Relaxed structures from a DFT study of interstitial P in PbS (Fm-3m)

They can include metastable forms and reference structures, such as a clean host or a free molecule. Learned potentials proposed many of the starting structures, and made any amorphous part.

A periodic cell (PPb64S64, charge -1), relaxed in r2SCAN+rVV10 with forces of up to 0.17 eV/Å left:
129
Lattice="-11.8838 0 11.8838 0 11.8838 11.8838 -11.8838 11.8838 0" pbc="T T T"
Pb -2.962 2.986 0.049
Pb -2.945 0.08 2.984
Pb -5.886 2.987 2.978
S -2.911 2.97 3.022
Pb -0.022 2.994 2.99
Pb -2.961 5.912 2.972
Pb -8.886 5.955 2.979
S -5.989 5.985 2.98
S -8.884 8.921 2.989
Pb -11.86 8.972 2.98
S -11.814 11.88 3.011
Pb -8.907 11.887 2.987
S -5.869 2.988 5.922
Pb -2.938 2.99 5.908
Pb -5.913 5.945 5.947
S -2.95 5.922 5.902
S -8.891 5.956 5.947
Pb -17.796 11.908 5.946
Pb -8.873 2.986 5.952
Pb -11.862 5.944 5.953
S -11.848 8.911 5.965
Pb -8.884 8.93 5.954
S -5.91 8.928 5.952
Pb -14.833 8.969 5.954
S -14.802 11.873 5.997
Pb -11.85 11.9 5.966
S -8.858 11.892 5.971
S -11.818 14.859 5.989
Pb -8.906 14.87 5.965
S -14.845 14.875 8.796
Pb -11.868 2.985 8.944
S -8.893 2.983 8.929
Pb -5.943 2.977 8.917
Pb -14.84 5.948 8.932
S -11.87 5.954 8.922
Pb -8.894 5.95 8.925
S -5.936 5.962 8.922
Pb -2.958 5.971 8.904
Pb -17.808 8.919 8.922
S -14.83 8.915 8.93
Pb -11.867 8.926 8.93
S -8.887 8.923 8.933
Pb -5.924 8.914 8.927
S -2.946 8.926 8.922
Pb -20.773 11.899 8.932
S -17.79 11.892 8.923
Pb -14.832 11.884 8.906
Pb -8.888 11.896 8.931
S -5.909 11.9 8.93
Pb -11.855 14.87 8.907
S -8.885 14.865 8.934
S -11.862 17.837 8.918
S -11.847 11.891 8.956
Pb -14.786 14.802 11.655
S -14.841 5.987 11.828
S -17.9 14.857 11.817
S -14.831 17.933 11.782
Pb -11.874 0.027 11.901
S -11.908 2.993 11.939
Pb -8.906 2.981 11.881
Pb -11.876 5.948 11.901
Pb -17.818 5.952 11.885
S -8.899 5.966 11.883
Pb -20.781 8.924 11.895
S -17.812 8.923 11.89
Pb -14.838 8.901 11.906
S -11.867 8.93 11.903
Pb -8.893 8.918 11.897
S -5.934 8.929 11.885
Pb -2.961 8.944 11.86
S -20.78 11.893 11.913
Pb -17.806 11.913 11.896
S -14.836 11.916 11.916
Pb -11.859 11.896 11.936
S -8.889 11.904 11.908
Pb -5.919 11.893 11.903
S -2.949 11.936 11.93
S -11.893 14.878 11.912
Pb -8.881 14.868 11.916
S -5.959 14.868 11.869
Pb -17.79 17.807 11.915
Pb -11.896 17.847 11.888
S -8.897 17.843 11.894
S -11.867 20.82 11.901
S -15.486 15.604 14.214
Pb -14.851 11.741 14.845
S -11.915 5.928 14.862
Pb -8.911 5.975 14.861
S -14.82 8.725 14.878
Pb -17.79 8.903 14.865
Pb -11.865 8.92 14.872
S -8.893 8.931 14.873
Pb -5.955 8.947 14.86
S -11.78 11.828 14.906
S -17.778 11.913 14.865
Pb -8.879 11.916 14.877
S -5.882 11.936 14.872
Pb -18.041 14.801 14.915
S -20.904 14.879 14.86
Pb -11.732 14.912 14.856
S -8.687 14.857 14.892
S -11.929 17.834 14.866
S -17.917 17.934 14.871
Pb -14.803 18.148 14.893
S -14.837 20.999 14.862
P -14.331 14.325 15.372
Pb -11.871 5.96 17.827
Pb -14.825 8.916 17.831
Pb -17.76 11.897 17.841
Pb -11.862 11.914 17.834
S -17.778 14.877 17.82
S -20.78 17.835 17.842
Pb -17.81 17.846 17.804
S -14.831 17.828 17.768
Pb -20.774 20.816 17.835
S -17.795 20.819 17.836
S -11.843 8.905 17.854
S -14.79 11.823 17.915
S -8.855 11.888 17.863
S -11.776 14.844 17.914
Pb -14.843 14.909 17.97
Pb -14.826 11.911 20.819
S -11.84 11.888 20.84
Pb -17.786 14.865 20.824
Pb -20.777 17.837 20.812
S -17.81 17.841 20.807
Pb -23.751 20.815 20.806
S -20.773 20.809 20.813
S -14.817 14.85 21.017

A periodic cell (PPb27S27, charge +1), relaxed in r2SCAN+rVV10 with forces of up to 0.11 eV/Å left:
55
Lattice="8.9129 0 -8.9129 0 8.9129 -8.9129 8.9129 8.9129 0" pbc="T T T"
S 15.045 14.968 -15.079
S 11.763 11.721 -14.957
S 8.889 8.891 -14.887
Pb 14.815 11.941 -14.943
P 13.634 13.982 -12.667
S 9.221 5.784 -12.066
S 5.803 9.2 -11.969
S 11.822 8.804 -11.917
Pb 8.989 8.876 -11.923
Pb 11.669 11.633 -11.87
S 8.821 11.77 -11.947
Pb 11.883 17.792 -11.893
S 14.682 12.305 -11.767
S 11.94 14.681 -11.582
Pb 6.547 6.53 -11.381
S 8.866 2.945 -8.98
S 8.888 8.924 -8.962
S 14.829 8.913 -8.985
S 11.829 11.774 -8.973
S 8.822 14.838 -9.048
Pb 8.974 5.912 -8.903
S 11.784 5.859 -8.85
S 2.935 8.862 -8.941
Pb 11.88 8.858 -8.881
Pb 2.924 11.795 -8.904
S 5.892 11.84 -8.892
Pb 8.896 11.859 -8.899
Pb 8.901 17.781 -8.941
Pb 5.905 2.993 -8.828
Pb 2.931 5.874 -8.754
S 5.758 5.898 -8.814
Pb 5.922 8.986 -8.811
Pb 11.837 5.845 -6.082
S 8.971 5.881 -6.071
Pb 8.896 2.906 -6.016
S 11.85 8.809 -5.972
Pb 2.953 8.852 -5.99
Pb 8.913 8.879 -5.976
Pb 14.867 8.891 -5.996
S 5.892 9.014 -5.993
S 8.821 11.825 -6.011
Pb 11.869 11.804 -5.954
Pb 8.929 14.826 -6.043
S 5.858 3.015 -5.908
Pb 5.95 5.967 -5.932
S 3.069 5.826 -5.829
S 2.877 2.812 -3.038
Pb 5.933 3.023 -2.991
Pb 3.071 5.837 -2.994
Pb 8.886 5.93 -3.027
S 6.119 6.183 -3.047
Pb 6 8.941 -2.985
S 8.884 8.874 -3.011
Pb 8.967 11.865 -3.015
Pb 5.977 5.977 -0.035

A periodic cell (PPb27S27, charge +3), relaxed in r2SCAN+rVV10 with forces of up to 0.13 eV/Å left:
55
Lattice="8.9129 0 -8.9129 0 8.9129 -8.9129 8.9129 8.9129 0" pbc="T T T"
S 8.873 8.921 -14.883
Pb 11.806 8.93 -14.853
S 11.845 11.867 -14.841
Pb 11.829 14.858 -14.782
Pb 8.946 5.955 -14.692
Pb 14.751 11.898 -14.702
S 14.63 14.861 -14.62
Pb 11.739 5.931 -11.976
Pb 8.847 8.885 -12.001
Pb 14.773 9.014 -12.015
S 8.88 11.814 -11.964
Pb 11.806 11.872 -11.965
S 8.827 5.889 -11.95
S 11.84 8.907 -11.852
Pb 14.735 14.904 -11.89
S 5.9 8.971 -11.823
S 14.83 11.915 -11.83
S 11.756 14.853 -11.83
Pb 14.356 6.496 -9.301
S 8.999 14.426 -9.225
Pb 9.194 11.496 -9.086
S 9.055 2.76 -8.985
Pb 8.847 5.874 -8.945
S 11.823 5.935 -8.873
Pb 3.073 5.968 -8.881
S 8.89 8.677 -8.934
S 2.969 8.894 -8.905
Pb 5.893 8.884 -8.918
Pb 11.782 8.944 -8.919
S 14.856 9.087 -8.867
S 12.027 11.886 -8.894
Pb 14.812 11.932 -8.94
S 5.916 6.112 -8.77
S 6.356 12.274 -8.823
P 7.321 13.98 -8.112
S 8.806 5.945 -6.072
Pb 8.863 2.925 -5.981
Pb 8.856 8.915 -5.96
S 8.877 11.899 -6.045
S 5.903 2.967 -5.891
S 2.905 5.935 -5.949
Pb 5.881 5.991 -5.925
S 5.912 8.931 -5.924
S 11.848 8.92 -5.946
Pb 14.767 8.897 -5.88
Pb 11.82 11.864 -5.937
Pb 8.836 5.905 -3.198
Pb 5.865 2.973 -3.081
Pb 8.886 11.82 -3.078
S 8.857 8.866 -2.985
Pb 11.793 8.909 -3.015
S 2.934 2.972 -2.949
S 5.88 5.998 -2.939
Pb 8.92 8.882 -0.058
Pb 2.909 2.9 -0.042

A periodic cell (PPb64S64, atomic moments summing to 0.6 μB), relaxed in r2SCAN+rVV10:
129
Lattice="-11.8838 0 11.8838 0 11.8838 11.8838 -11.8838 11.8838 0" pbc="T T T"
S -5.932 5.931 2.828
S -2.955 2.964 2.949
S -8.913 8.91 2.964
Pb -14.838 11.883 2.965
S -11.876 11.88 2.959
Pb -6.006 5.975 5.72
S -5.924 2.893 5.855
Pb -2.965 2.982 5.948
S -8.867 5.939 5.926
S -2.867 5.931 5.881
Pb -14.852 8.91 5.948
S -11.881 8.902 5.929
Pb -2.961 8.885 5.936
S -14.833 11.872 5.927
Pb -11.877 11.882 5.93
S -8.896 11.881 5.927
S -11.866 14.838 5.92
Pb -8.921 8.918 5.955
S -5.94 8.864 5.981
P -5.373 5.338 8.304
S -8.877 2.955 8.9
Pb -14.861 5.944 8.915
S -11.954 5.945 8.898
Pb -9.097 5.903 8.883
S -14.88 8.894 8.907
Pb -11.886 8.924 8.906
S -8.984 8.946 8.904
S -3.028 8.919 8.9
Pb -5.907 9.215 8.873
S -17.803 11.718 8.884
Pb -14.83 11.873 8.904
S -11.863 11.879 8.899
Pb -8.923 11.904 8.902
S -5.918 12.051 8.903
Pb -17.877 14.627 8.917
S -14.768 14.802 8.888
Pb -11.857 14.853 8.9
S -8.861 14.858 8.896
S -11.675 17.796 8.877
Pb -14.671 17.873 8.932
S -6.436 6.579 9.523
S -17.825 14.904 11.822
Pb -14.842 14.852 11.844
S -5.939 14.895 11.844
Pb -14.847 2.975 11.875
S -11.881 2.967 11.868
Pb -8.915 2.982 11.88
S -14.895 5.945 11.867
Pb -11.891 5.94 11.888
S -8.992 5.937 11.914
S -17.83 8.949 11.917
Pb -14.85 8.909 11.875
S -11.889 8.919 11.884
Pb -8.898 8.895 11.86
Pb -3.004 8.916 11.884
S -20.792 11.882 11.872
Pb -17.818 11.86 11.879
S -14.855 11.883 11.873
Pb -11.874 11.88 11.876
S -8.916 11.887 11.874
Pb -5.935 11.903 11.896
S -2.966 11.887 11.874
S -11.878 14.857 11.873
Pb -8.899 14.852 11.861
S -14.916 17.823 11.876
Pb -11.859 17.821 11.865
S -8.956 17.826 11.884
S -11.89 20.794 11.874
Pb -8.926 20.8 11.884
S -5.949 8.993 11.953
Pb -17.784 17.778 12.164
Pb -14.829 5.936 14.839
S -11.873 5.938 14.836
Pb -17.823 8.925 14.827
S -14.858 8.908 14.847
Pb -11.879 8.914 14.844
Pb -20.798 11.88 14.842
S -17.817 11.881 14.838
Pb -14.838 11.88 14.845
S -11.875 11.88 14.84
Pb -8.915 11.879 14.839
S -5.934 11.883 14.84
Pb -23.761 14.846 14.846
S -14.847 14.849 14.835
Pb -11.874 14.848 14.838
Pb -5.928 14.834 14.829
S -20.786 14.85 14.842
S -8.906 14.85 14.838
S -11.874 17.821 14.83
Pb -8.926 17.823 14.809
S -14.853 20.794 14.848
Pb -11.884 20.796 14.844
Pb -8.927 5.941 14.866
S -8.92 8.912 14.851
Pb -5.94 8.934 14.863
Pb -17.814 14.831 14.871
Pb -14.826 17.823 14.875
S -17.815 17.831 14.995
S -11.877 8.905 17.821
Pb -17.813 11.915 17.8
S -14.84 11.875 17.812
Pb -11.874 11.875 17.811
S -8.899 11.875 17.811
S -17.809 14.816 17.774
Pb -14.825 14.843 17.806
S -11.866 14.845 17.81
Pb -8.879 14.839 17.803
Pb -20.782 14.857 17.82
Pb -23.737 17.818 17.814
S -20.732 17.817 17.82
S -14.799 17.818 17.806
Pb -11.899 17.822 17.806
Pb -20.787 20.785 17.817
S -17.819 20.756 17.849
Pb -17.812 23.744 17.802
Pb -17.807 17.825 17.869
Pb -14.825 11.917 20.786
S -11.863 11.869 20.783
S -14.8 14.844 20.777
Pb -11.895 14.84 20.784
Pb -17.803 14.907 20.787
Pb -20.75 17.826 20.78
S -17.761 17.826 20.788
Pb -23.743 20.784 20.788
S -20.838 20.797 20.79
Pb -17.815 20.761 20.794
Pb -20.797 23.731 20.787
Pb -17.814 17.828 23.726
Pb -23.762 23.761 23.76

A periodic cell (PPb64S64, atomic moments summing to 0.7 μB), relaxed in r2SCAN+rVV10:
129
Lattice="-11.8838 0 11.8838 0 11.8838 11.8838 -11.8838 11.8838 0" pbc="T T T"
S -2.988 2.963 2.981
S -5.96 5.925 2.972
Pb -2.986 5.925 3.002
S -8.934 8.907 2.977
Pb -5.973 8.906 2.986
S -11.895 11.887 2.975
Pb -8.924 11.887 2.971
Pb -11.895 14.847 2.979
Pb -5.946 0.026 5.921
S -5.96 2.972 5.949
Pb -2.987 2.971 5.934
S -8.935 5.943 5.944
Pb -5.951 5.948 5.95
Pb -0.019 5.931 5.949
S -11.825 8.927 5.87
Pb -8.907 8.912 5.922
S -14.885 11.95 5.902
S -8.931 11.888 5.94
Pb -8.933 14.847 5.941
S -11.889 14.862 5.935
Pb -11.914 5.987 5.963
S -2.991 5.973 5.954
S -5.92 8.907 5.983
Pb -2.975 8.916 5.993
Pb -11.912 11.862 5.959
Pb -5.953 11.873 5.95
S -14.215 9.323 8.258
S -8.941 2.965 8.916
Pb -5.964 2.985 8.91
Pb -8.901 5.915 8.921
S -5.957 5.886 8.909
Pb -2.986 5.942 8.916
S -11.887 6.003 8.936
S -8.761 8.899 8.913
Pb -5.899 8.905 8.918
S -2.991 8.874 8.918
Pb -0.065 8.915 8.905
S -17.862 11.845 8.889
S -5.954 11.826 8.908
Pb -8.899 11.904 8.912
Pb -2.986 11.881 8.916
Pb -14.863 12.011 8.912
S -11.86 11.954 8.928
S -8.935 14.848 8.916
Pb -5.962 14.847 8.915
S -14.866 14.897 8.911
Pb -11.888 14.856 8.918
Pb -8.957 17.811 8.918
S -11.91 17.859 8.918
Pb -11.582 8.875 8.984
P -15.546 8.516 9.59
Pb -2.989 8.903 11.827
S -11.939 20.792 11.85
S -11.899 2.965 11.882
S -14.863 5.843 11.944
Pb -11.912 5.922 11.898
S -8.921 5.927 11.889
Pb -17.833 5.96 11.881
S -11.933 8.914 11.851
Pb -8.882 8.905 11.908
S -6.001 8.891 11.928
Pb -17.829 11.831 11.877
S -14.846 11.84 11.904
S -2.98 11.824 11.878
S -20.801 11.871 11.882
Pb -11.876 11.907 11.878
S -8.913 11.871 11.883
Pb -5.948 11.884 11.877
Pb -0.02 11.873 11.884
Pb -20.805 14.841 11.89
S -17.846 14.828 11.89
S -5.971 14.835 11.899
Pb -2.983 14.847 11.893
Pb -14.864 14.866 11.895
S -11.905 14.855 11.89
Pb -8.918 14.857 11.889
Pb -17.842 17.794 11.889
S -14.866 17.767 11.884
Pb -11.904 17.829 11.883
S -8.928 17.81 11.888
Pb -8.94 20.79 11.903
S -17.922 8.88 11.963
Pb -14.78 8.992 12.155
S -14.871 20.783 14.69
Pb -5.98 8.905 14.809
S -17.838 11.871 14.845
S -5.956 11.87 14.84
Pb -2.982 11.907 14.83
Pb -5.958 14.857 14.848
S -17.844 17.812 14.849
Pb -14.875 17.798 14.831
Pb -11.875 20.795 14.838
S -11.897 5.944 14.868
Pb -11.881 8.913 14.896
S -8.935 8.907 14.863
Pb -14.863 11.909 14.896
S -11.894 11.886 14.866
Pb -8.927 11.895 14.857
S -20.813 14.848 14.858
Pb -17.843 14.841 14.851
S -14.871 14.848 14.87
Pb -11.894 14.863 14.865
S -8.929 14.852 14.858
Pb -20.813 17.807 14.859
S -11.901 17.827 14.865
Pb -8.932 17.815 14.863
S -14.886 8.906 15.031
Pb -14.935 20.761 17.512
S -11.863 8.922 17.792
Pb -8.968 8.914 17.811
S -14.877 11.928 17.829
Pb -11.896 11.911 17.827
S -8.938 11.886 17.822
S -17.836 14.848 17.828
S -11.9 14.871 17.829
Pb -8.935 14.864 17.825
S -20.823 17.828 17.827
Pb -17.851 17.806 17.843
S -14.891 17.885 17.815
Pb -14.876 14.863 17.851
S -17.806 20.798 17.857
Pb -18.11 20.882 20.71
S -11.903 11.93 20.805
Pb -8.969 11.911 20.794
S -14.897 14.736 20.826
Pb -11.921 14.863 20.807
S -17.899 17.728 20.793
S -20.989 20.794 20.813
Pb -14.916 17.773 20.851

A periodic cell (PPb64S64, atomic moments summing to 0.7 μB), relaxed in r2SCAN+rVV10:
129
Lattice="-11.8838 0 11.8838 0 11.8838 11.8838 -11.8838 11.8838 0" pbc="T T T"
Pb -2.969 0.026 2.994
S -2.964 2.97 2.963
S -5.929 5.965 2.957
Pb -11.834 8.909 2.989
S -8.944 8.916 3.001
S -11.862 11.883 2.976
S -5.925 8.905 5.759
S -5.936 2.96 5.929
S -8.909 5.937 5.921
Pb -5.936 5.92 5.9
S -2.966 5.923 5.944
S -11.875 8.902 5.934
Pb -8.931 8.91 5.892
Pb -11.881 11.895 5.939
S -8.917 11.882 5.922
S -11.878 14.847 5.938
Pb -14.83 8.9 5.998
Pb -17.827 11.903 5.972
S -14.854 11.868 5.963
Pb -14.85 14.856 5.951
Pb -6.053 8.99 8.622
S -2.895 8.873 8.841
S -8.907 2.958 8.913
Pb -5.942 2.963 8.902
S -5.952 5.843 8.851
S -11.894 5.92 8.908
Pb -8.904 5.912 8.898
Pb -2.974 5.963 8.917
S -14.814 8.883 8.875
Pb -11.938 8.9 8.89
S -8.886 8.908 8.943
S -17.833 11.824 8.915
S -5.974 11.848 8.871
Pb -2.985 11.819 8.928
Pb -14.863 11.886 8.922
S -11.903 11.867 8.913
Pb -8.935 11.911 8.912
S -14.839 14.835 8.9
Pb -11.893 14.857 8.909
S -8.903 14.853 8.907
S -11.884 17.806 8.909
Pb -17.822 8.9 8.976
P -5.236 8.608 11.178
Pb -5.859 5.953 11.802
Pb -9.243 8.873 11.804
Pb -14.845 2.971 11.888
S -11.865 2.96 11.879
Pb -8.884 2.988 11.871
S -14.861 5.885 11.888
Pb -11.907 5.907 11.875
S -8.93 5.991 11.851
Pb -20.738 8.912 11.89
S -17.821 8.865 11.881
Pb -14.917 8.899 11.881
S -12.059 8.892 11.881
S -14.856 11.825 11.893
S -2.928 11.848 11.918
Pb -23.719 11.911 11.887
S -20.777 11.923 11.87
Pb -17.821 11.893 11.879
Pb -11.913 11.903 11.885
S -8.946 11.937 11.858
Pb -5.943 11.941 11.886
S -17.792 14.777 11.853
Pb -14.843 14.846 11.884
S -11.869 14.843 11.88
Pb -8.913 14.842 11.877
S -5.937 14.846 11.88
S -14.791 17.727 11.895
Pb -11.841 17.803 11.879
S -8.896 17.846 11.872
Pb -5.936 17.811 11.88
S -11.7 20.788 11.868
Pb -14.563 20.871 11.995
S -6.621 9.232 12.565
Pb -14.855 5.942 14.844
Pb -8.883 5.989 14.826
Pb -17.83 8.912 14.798
S -14.892 8.904 14.817
Pb -20.789 11.911 14.849
S -17.81 11.926 14.837
Pb -14.854 11.868 14.846
Pb -8.892 11.853 14.835
S -20.792 14.868 14.85
Pb -17.812 14.871 14.826
Pb -14.838 17.794 14.846
Pb -8.901 17.804 14.845
S -14.886 20.792 14.831
S -11.867 5.939 14.851
Pb -11.902 8.906 14.877
S -8.989 8.922 14.929
S -11.871 11.882 14.857
S -5.914 11.939 14.889
S -14.855 14.842 14.852
Pb -11.871 14.839 14.855
Pb -5.933 14.842 14.856
Pb -23.753 14.862 14.855
S -8.916 14.852 14.859
S -11.862 17.822 14.853
S -17.791 17.876 14.874
Pb -17.743 20.755 15.186
Pb -14.839 8.903 17.814
S -11.878 8.902 17.821
Pb -17.828 11.911 17.778
S -14.854 11.867 17.84
Pb -11.885 11.883 17.827
S -8.913 11.881 17.815
S -17.82 14.843 17.809
Pb -14.848 14.833 17.831
S -11.879 14.842 17.822
Pb -8.912 14.84 17.814
Pb -20.796 14.862 17.813
Pb -23.757 17.811 17.817
S -20.791 17.822 17.81
Pb -17.816 17.79 17.849
S -14.848 17.805 17.838
Pb -11.879 17.798 17.822
Pb -20.818 20.79 17.845
S -17.821 20.775 18.003
S -11.896 11.865 20.797
S -14.844 14.82 20.79
Pb -11.888 14.833 20.791
Pb -17.829 14.854 20.787
Pb -20.785 17.827 20.799
S -17.828 17.768 20.805
Pb -14.856 17.786 20.798
Pb -23.755 20.787 20.781
S -20.756 20.786 20.833
Pb -20.788 23.754 20.797

A periodic cell (PPb27S27, charge -1), relaxed in r2SCAN+rVV10 with forces of up to 0.10 eV/Å left:
55
Lattice="8.9129 0 -8.9129 0 8.9129 -8.9129 8.9129 8.9129 0" pbc="T T T"
P 12.441 11.408 -15.413
S 8.956 8.911 -14.869
S 14.939 14.892 -14.875
S 11.136 12.333 -14.117
S 14.788 11.864 -11.965
Pb 8.963 14.797 -11.967
S 8.946 5.93 -11.895
S 5.982 8.877 -11.942
Pb 8.931 8.889 -11.928
S 11.925 8.891 -11.89
Pb 5.957 11.852 -11.892
Pb 14.844 14.842 -11.914
Pb 11.896 17.771 -11.92
S 8.807 11.864 -11.795
S 11.928 14.908 -11.848
Pb 11.955 11.79 -11.593
S 6.025 5.916 -8.961
S 11.94 5.98 -9.007
S 3.076 8.828 -8.995
S 14.949 8.861 -8.978
S 6.072 11.833 -9.021
Pb 11.914 14.85 -8.952
Pb 8.973 17.796 -8.961
S 9.037 2.975 -8.857
Pb 8.942 5.921 -8.929
Pb 5.962 8.895 -8.945
S 9.001 8.893 -8.934
Pb 11.92 8.88 -8.939
Pb 8.919 11.851 -8.932
Pb 14.878 11.868 -8.93
S 8.969 14.874 -8.925
S 12.011 11.863 -8.779
Pb 11.997 5.959 -6.091
S 5.803 2.949 -6.039
Pb 8.619 2.876 -6.03
S 3.002 5.792 -5.974
Pb 0.072 5.907 -5.974
Pb 5.962 5.936 -5.985
S 8.892 6.008 -5.963
Pb 2.987 8.802 -5.971
S 6.062 8.837 -6.01
S 11.952 8.756 -5.971
Pb 8.941 8.864 -5.987
Pb 14.856 8.879 -5.993
Pb 11.873 11.813 -5.939
Pb 6.123 11.927 -5.924
S 9.039 11.888 -5.901
S 2.9 2.961 -3.107
Pb 2.972 5.892 -3.06
S 5.98 5.934 -3.003
Pb 5.963 8.879 -3.044
S 8.929 8.871 -2.968
Pb 8.957 11.84 -3.017
Pb 2.989 3.003 -0.195
Pb 5.993 5.922 -0.07

A periodic cell (PPb27S27, charge +2, net moment 1 μB), relaxed in HSE06:
55
Lattice="8.9129 0 -8.9129 0 8.9129 -8.9129 8.9129 8.9129 0" pbc="T T T"
Pb 14.885 14.908 -17.783
S 11.643 11.6 -15.091
S 8.787 8.849 -14.871
Pb 8.886 11.77 -14.935
S 14.823 14.863 -14.37
P 13.584 13.632 -13.157
S 9.197 5.905 -11.957
S 11.856 8.898 -11.984
Pb 9.009 8.938 -11.887
S 5.898 9.251 -11.925
Pb 11.692 11.668 -11.872
S 8.916 11.856 -11.921
S 14.888 12.576 -11.855
Pb 8.961 14.907 -11.854
S 12.377 14.865 -11.915
Pb 14.96 8.956 -11.78
Pb 6.483 6.42 -11.349
S 11.839 11.813 -9.053
S 8.847 2.948 -8.977
S 11.872 5.89 -9.011
S 2.953 8.852 -9.035
Pb 8.949 5.901 -8.88
S 8.879 8.897 -8.946
Pb 11.881 8.867 -8.915
S 14.828 8.929 -8.921
Pb 2.892 11.77 -8.939
Pb 8.924 11.847 -8.903
S 5.903 11.859 -8.911
S 8.887 14.829 -8.936
Pb 11.868 14.779 -8.904
Pb 8.922 17.791 -8.905
Pb 5.913 2.973 -8.802
Pb 5.94 8.942 -8.817
S 5.867 5.909 -8.635
Pb 11.586 5.904 -6.242
Pb 5.957 11.669 -6.135
S 5.795 2.93 -5.971
S 2.876 5.755 -6.038
S 8.815 5.886 -5.953
S 11.783 8.728 -6.04
Pb 2.886 8.833 -6.028
S 5.838 8.898 -5.972
S 8.771 11.81 -5.986
Pb 11.842 11.808 -5.985
Pb 8.925 14.779 -5.957
Pb 5.909 0.057 -5.877
Pb 5.871 5.926 -5.872
Pb 8.913 8.867 -5.947
S 2.944 2.927 -3.117
Pb 3.033 0.054 -3.004
Pb 0.112 2.97 -3
Pb 5.955 3.049 -2.958
Pb 3.042 5.921 -3.043
S 8.907 8.927 -2.998
S 6.166 6.212 -2.753

A periodic cell (PPb27S27, net moment 1 μB), relaxed in HSE06:
55
Lattice="8.9129 0 -8.9129 0 8.9129 -8.9129 8.9129 8.9129 0" pbc="T T T"
P 12.468 11.238 -15.475
S 8.966 8.903 -14.823
S 14.808 14.867 -14.838
Pb 11.751 8.706 -14.738
S 11.375 12.486 -14.295
S 8.92 5.954 -11.858
S 5.941 8.902 -11.874
Pb 8.864 8.9 -11.863
S 11.88 8.903 -11.922
Pb 5.956 11.877 -11.864
S 14.796 11.878 -11.894
Pb 14.796 14.849 -11.887
Pb 11.866 17.798 -11.86
S 8.842 11.899 -11.823
S 11.88 14.874 -11.785
Pb 11.895 11.855 -11.635
S 3.009 8.878 -9.028
S 6.029 11.868 -8.958
Pb 11.86 14.89 -8.958
S 8.966 2.979 -8.873
S 5.979 5.943 -8.912
Pb 8.869 5.942 -8.923
S 11.91 5.94 -8.852
Pb 5.918 8.925 -8.911
S 8.939 8.908 -8.897
Pb 11.881 8.927 -8.92
S 14.886 8.901 -8.912
Pb 8.865 11.877 -8.934
Pb 14.841 11.881 -8.905
S 8.933 14.871 -8.879
S 11.959 11.882 -8.833
S 5.893 2.984 -5.961
Pb 8.701 2.959 -5.966
Pb 5.96 5.967 -5.964
Pb 11.923 6.221 -6.045
Pb 8.878 8.892 -5.952
Pb 14.851 8.927 -5.956
S 11.99 9.032 -6.025
Pb 8.87 14.825 -5.961
Pb 2.968 3.001 -5.943
S 2.939 5.897 -5.873
S 8.856 5.973 -5.907
S 6.072 8.882 -5.946
Pb 6.122 11.888 -5.893
S 9.038 11.865 -5.902
S 2.913 2.942 -3.099
Pb 2.933 5.912 -2.983
S 5.946 5.948 -2.952
Pb 8.888 5.915 -3
Pb 5.949 8.902 -2.993
Pb 8.904 11.871 -2.994
S 8.894 8.918 -2.93
Pb 2.896 2.982 -0.218
Pb 5.935 5.935 -0.032
Pb 8.913 8.908 -0.026

A periodic cell (PPb27S27, charge +1, net moment 2 μB), relaxed in HSE06:
55
Lattice="8.9129 0 -8.9129 0 8.9129 -8.9129 8.9129 8.9129 0" pbc="T T T"
P 12.638 11.243 -15.599
S 8.963 8.912 -14.879
S 14.84 14.777 -14.867
S 11.457 12.373 -14.427
S 8.934 5.929 -11.909
Pb 5.958 5.966 -11.86
S 5.96 8.89 -11.896
Pb 8.904 8.899 -11.876
S 11.902 8.918 -11.94
S 8.913 11.878 -11.887
S 14.859 11.867 -11.923
Pb 8.941 14.837 -11.914
S 11.898 14.869 -11.87
Pb 11.902 17.778 -11.861
Pb 6.007 11.877 -11.847
Pb 11.931 11.861 -11.67
S 2.963 8.813 -8.994
S 6.005 11.861 -8.992
Pb 8.875 11.871 -8.979
Pb 11.893 14.882 -8.974
Pb 8.922 17.786 -8.956
S 8.942 2.953 -8.923
S 5.957 5.925 -8.937
S 11.889 5.858 -8.905
Pb 8.891 5.96 -8.928
Pb 5.942 8.922 -8.911
S 8.913 8.889 -8.938
Pb 11.901 8.915 -8.93
S 14.847 8.889 -8.919
S 11.929 11.807 -8.858
Pb 14.857 11.87 -8.915
Pb 5.968 14.827 -8.942
S 8.921 14.84 -8.935
Pb 5.958 0.004 -5.962
S 5.886 2.899 -6.001
Pb 8.697 2.943 -5.992
Pb 2.998 2.978 -5.97
S 8.893 5.949 -5.96
Pb 0.01 5.953 -5.964
Pb 6.003 5.973 -5.953
Pb 11.957 6.192 -6.012
Pb 8.889 8.864 -5.961
S 11.938 9.009 -6.001
S 9.008 11.878 -5.961
S 2.954 5.904 -5.931
Pb 2.906 8.685 -5.882
S 6.02 8.817 -5.947
Pb 6.249 11.95 -5.821
S 2.984 2.974 -3.073
S 5.957 5.93 -2.987
Pb 2.993 5.956 -2.979
Pb 5.981 8.877 -2.982
S 8.929 8.903 -2.991
Pb 8.931 11.876 -2.988
Pb 2.86 3.027 -0.302
